Computed values

When wurtzite ZnS in P63mc is calculated with DFT-PBEsol, the computed lowest direct band-gap energy E_dir is 2.162 eV. As measured, it has a band gap of 3.91 eV (2H, 2 K, gap at Gamma). We ran GW (G0W0@PBE) on ordered In0.5Al0.5P in No. 115 (uniaxially strained by +1.6% along [110]) and found that its computed lowest direct band-gap energy E_dir is 2.442 eV. When In0.5Al0.5P (zincblende random alloy, F-43m) is measured, the smallest direct gap is 2.6 eV (film, low-temperature optical absorption). When cubic BP (uniaxially strained by +1.6% along [001]) is calculated with PBE0@PBE, the computed lowest direct band-gap energy E_dir is 4.865 eV. Measurements on BP (F-43m) find a smallest direct gap of 4.25 eV (film, photo- and electroreflectance). When antifluorite Li2Te is calculated with GW (G0W0@PBE), the computed lowest direct band-gap energy E_dir is 4.615 eV. When AlBNP in No. 156 (uniaxially strained by +1% along [11-20]) is calculated with HSE06@PBE, the computed lowest direct band-gap energy E_dir is 2.097 eV. We ran hybrid DFT (HSE06) on zinc-blende GaP in F-43m and found that its computed lowest direct band-gap energy E_dir is 2.887 eV. In experiments on it, the smallest direct gap is 2.78 eV (298 K, at zone centre). We ran GW (G0W0@PBE) on antifluorite Li2S (external pressure of 1.5 GPa) and found that its computed lowest direct band-gap energy E_dir is 6.255 eV. When antifluorite K2Se (external pressure of 3 GPa) is calculated with GW (G0W0@PBE), the computed lowest direct band-gap energy E_dir is 4.391 eV.